Computed values

Formula & Space group & Case & measured & Functional & Remark & V/N [A^3/atom] \\
\hline
cubic BeO & F$\bar{4}$3m & - & BeO (P63mc): volume = 6.90 Å³/atom (diffraction) & r²SCAN & - & 6.8 \\
La3LuLi4O4 & I4mm & - & - & r²SCAN+D3(BJ) & - & 23.3 \\
Ba4SrTe5 & R-3m & - & - & MS-PBEl & - & 43.7 \\
trigonal HgSnS$_2$ & P3m1 & +0.5% uniaxial strain parallel to [11$\bar{2}$0] & - & GGA-PBEsol & doubtful: it relaxed to a cell whose proportions differ from the given one's by over 8% & 26.5 \\
tetragonal Ge$_3$Si & P$\bar{4}$m2 & at 2 gigapascals & - & GGA-PBEsol & - & 21.6 \\
tetragonal NbCsNa$_2$O$_4$ & I$\bar{4}$2m & biaxially strained by -1% in the (001) plane & - & HSE & - & 18.0 \\
rhombohedral SnY$_2$Se & R$\bar{3}$m & - & - & optB88-vdW & - & 27.3 \\
Ca2InSn & P4/mmm & - & - & HSE12s & - & 28.1 \\
rhombohedral GePTe$_3$ & R$\bar{3}$ & biaxially strained by -3% in the (0001) plane & - & LDA & - & 26.7 \\
LaScO2 & R-3m & at 12 GPa & - & HISS & - & 17.7 \\
cubic Ga$_8$P$_7$As & F$\bar{4}$3m & - & - & GGA-PBEsol & - & 20.4 \\
tetragonal Al$_3$GaSb$_4$ & P$\bar{4}$m2 & - & - & GGA-PBEsol & - & 29.2 \\
orthorhombic Pb$_2$Cs$_2$Cl$_5$Br & Amm2 & - & - & BEEF-vdW & - & 38.8 \\
tetragonal GeSi$_3$C$_4$ & P$\bar{4}$m2 & -3% uniaxial strain parallel to [001] & - & GFN1-xTB (tight binding) & - & 11.4 \\
trigonal Li$_2$H$_6$PtO$_6$ & P$\bar{3}$ & biaxially strained by -1.5% in the (0001) plane & - & MACE-MPA-0+D3(BJ) (machine-learned potential) & - & 7.3 \\
rhombohedral Pb$_2$SnIn$_3$Sb$_3$ & R3 & - & - & HSE & - & 30.4 \\
orthorhombic Ga$_2$In$_3$P$_4$As & Imm2 & biaxially strained by -1% in the (001) plane & - & HSE & - & 23.8 \\
tetragonal Co$_2$VNbSb$_2$ & P$\bar{4}$m2 & - & - & TM & - & 16.7 \\
FrRbLuInI6 & F-43m & - & - & PET-MAD-S 1.6 (machine-learned potential) & - & 48.6 \\
tetragonal B$_2$NP & P$\bar{4}$m2 & -2% uniaxial strain parallel to [001] & - & GGA-PBEsol & - & 8.5 \\
tetragonal AgKSO$_4$ & I$\bar{4}$ & - & - & r²SCAN & - & 18.8 \\
orthorhombic VWSiN & Pmm2 & - & - & r²SCAN+D3(BJ)-ATM & - & 12.0 \\
delafossite AgInO2 & R-3m & +2.4% uniaxial strain along [1-100] & unstrained AgInO2 (R-3m): volume = 14.63 Å³/atom (diffraction) & r²SCAN & - & 14.9 \\
rhombohedral NaRb$_4$H$_5$ & R$\bar{3}$m & - & - & PET-MAD-S 1.6+D3(BJ) (machine-learned potential) & - & 23.2 \\
monoclinic Mg$_2$S$_3$O & P2$_1$ & - & - & r²SCAN-L & - & 16.2 \\
cubic CaGeF$_6$ & Fm$\bar{3}$m & - & - & GGA-PBEsol & - & 16.5 \\
trigonal Ti$_6$CN$_5$ & P$\bar{3}$m1 & - & - & mBEEF & - & 9.5 \\
MgCdHgSnO4 & Cm & - & - & r²SCAN & - & 14.9 \\
trigonal Ag$_2$TeF$_6$ & P$\bar{3}$1m & - & - & r²SCAN & doubtful: it relaxed to a cell whose proportions differ from the given one's by over 8% & 16.2 \\
tetragonal BiSr$_4$TeSBr & I$\bar{4}$m2 & - & - & r²SCAN & - & 34.8 \\
Zr2Zn & I4/mmm & - & - & r²SCAN & - & 20.4 \\
orthorhombic TiSi$_3$C$_4$ & Pmm2 & - & - & GGA-PBEsol & - & 11.0 \\